DFT results

WC run on TiTaRu2 in P4/mmm, (110) surface, 4.3 Å film (remark: doubtful: it includes the strain energy of another functional's geometry) finished: surface energy = 2.56 J/m2
r2SCAN run on Al4AsIn4P4Sb3 in R3m, no. 160, Cd-on-In substitution (next to 3 P and 1 Sb), on 1 of 8 sublattice sites (remark: doubtful: it includes the strain energy of another functional's geometry) finished: substitution energy = 0.91 eV
PBEsol run on BrCl2Na3 in I4/mmm, no. 139 finished: volume = 23.3 Å³/atom
PBE+D3(BJ) run on vanadium disulfide (VS2) in P-3m1, no. 164, two-dimensional (2D) nanosheet, 4L finished: mean distance to the nearest neighbour = 2.332 Å, height between the outermost atoms = 19.78 Å, mean spacing of the layers = 5.607 Å
PBEsol run on AsB2GaSb2 in Cm, no. 8, neutral B antisite on the Ga site, relative to the pure elements, supercell of 30 atoms finished: formation energy = 1.14 eV
PBE run on Co4LuY in F-43m, no. 216, neutral Co vacancy, periodic cell with 24 atoms finished: density of states within about 0.4 eV of the Fermi level = 1.148 states/eV per atom, spin polarisation near the Fermi level = -52.04 %, net spin moment of the cell = 13.48 μB, largest spin moment on one atom = 1.112 μB
PET-OMat-S (machine-learned potential) run on Ni3Sn2Zn2 in C2/m, no. 12 finished: formation energy = -0.14 eV/atom
r2SCAN+D3(BJ) run on Ga4S3Se in P3m1, no. 156, As-on-Se substitution, 1-in-4 doping, with -2.4% equibiaxial strain parallel to (0001) (remark: doubtful: the moment doesn't fit the electron count, so bands are partly filled on this k-mesh) finished: net spin moment of the cell = 0.556 μB, largest spin moment on one atom = 0.130 μB
r2SCAN run on tetragonal tungstic oxide in P4/ncc, no. 130, neutral O vacancy (next to 2 W), periodic cell with 32 atoms (remark: doubtful: the cell, or its vacuum, may be too small for this result) finished: mean outward shift of the defect site's first shell of neighbours = 0.038 Å, largest shift of a host atom = 0.195 Å
r2SCAN run on rhombohedral chromium trichloride in R-3, no. 148 finished: largest spin moment on one atom = 2.776 μB; vs experimental value: ordered moment 2.86 μB (single crystal, for Cr, 5.5 K, single-crystal neutron diffraction)
PBE run on C6Si5Sn in P3m1, no. 156 finished: elastic constant C13 = 57.17 GPa, elastic constant C33 = 479.0 GPa, elastic constant C44 = 132.1 GPa
revPBE+D3(BJ) run on monoclinic gallia(100) slab, 6.0 Å slab finished: electron affinity = 4.67 eV; vs experimental value: electron affinity 4 eV (single crystal, (100) face, photoemission spectroscopy)
PBEsol run on CuMgO2 in P21/m, no. 11, N-on-O substitution (site 4 of 4), 12.5% N-doped (remark: doubtful: the moment doesn't fit the electron count, so bands are partly filled on this k-mesh) finished: net spin moment of the cell = 1.22 μB, largest spin moment on one atom = 0.469 μB
r2SCAN+rVV10 run on TaCo2 in Fd-3m, Fe substituting for Co, 1 in 16 finished: density of states within about 0.4 eV of the Fermi level = 1.054 states/eV per atom, spin polarisation near the Fermi level = -0.90 %, largest spin moment on one atom = 2.232 μB
PBE run on AgAlCo(11-20) slab in P3m1, no. 156, 4.2 Å slab finished: surface energy = 1.24 J/m2
PBEsol run on Zn2SiGeN4 in Pc finished: mean distance from Si to its 4 nearest neighbours = 1.761 Å
HSE06@PBE run on Ge2P3Si in Cm, no. 8, two-dimensional (2D) nanosheet, 2L finished: electron affinity = 3.84 eV
r2SCAN run on Co3Fe4Rh in P4/mmm, no. 123 finished: density of states within about 0.4 eV of the Fermi level = 0.465 states/eV per atom, spin polarisation near the Fermi level = -41.02 %, largest spin moment on one atom = 3.134 μB
LDA run on NbSe8Ta(110) slab in P422, no. 89, 16.7 Å slab (remark: doubtful: it includes the strain energy of another functional's geometry) finished: surface energy = 0.37 J/m2
HSE06 run on HSi3, two-dimensional (2D) nanosheet finished: electron affinity = 3.42 eV
MACE-MPA-0+D3(BJ) (machine-learned potential) run on BiSb5Te9 in P1, neutral Sb-on-Te antisite (site 9 of 9), 30-atom cell, from the pure elements finished: formation energy = 0.68 eV
PET-OMat-S (machine-learned potential) run on Al5AuCu4 in Cm, no. 8 finished: volume = 14.8 Å³/atom
CHGNet 0.3.0 (machine-learned potential) run on sodium carbide (NaC) in I41/acd, no. 142 finished: volume = 18.2 Å³/atom; vs experimental value: volume 18.29 Å³/atom (diffraction)
r2SCAN run on scandium tantalate (ScTaO4) in Cmc21, no. 36 finished: volume = 12.7 Å³/atom
r2SCAN+D3(BJ) run on delta′-niobium mononitride(11-20) slab in P63/mmc, no. 194, 6.0 Å slab finished: surface energy = 3.30 J/m2
r2SCAN+rVV10 run on TaWC in P3m1, (11-20) surface, 6.1 Å film finished: surface energy = 4.00 J/m2
HSE06 run on titania (TiO2) in Pnma, no. 62, (010) surface, 3.7 Å slab finished: ionization energy = 8.90 eV; vs experimental value: TiO2 (phase not stated): ionisation energy 7.3 eV
PBE run on WRuO4 in Cmmm, (100) surface, 3.4 Å film finished: work function = 5.91 eV
optB88-vdW run on TaWMo2 in Fm-3m, (110) surface, 4.5 Å film finished: work function = 4.66 eV
PBEsol run on AlGaN2 in P3m1, no. 156, neutral Al vacancy, (0001)-oriented, in-plane biaxial strain of +0.5%, supercell size 36 atoms finished: net spin moment of the cell = 3 μB, largest spin moment on one atom = 0.446 μB
r2SCAN run on Al3InN4 in P-43m, no. 215 finished: bulk modulus = 191 GPa
PBE run on MoOS in F-43m, (110) surface, 7.8 Å film finished: largest spin moment on one atom = 0.908 μB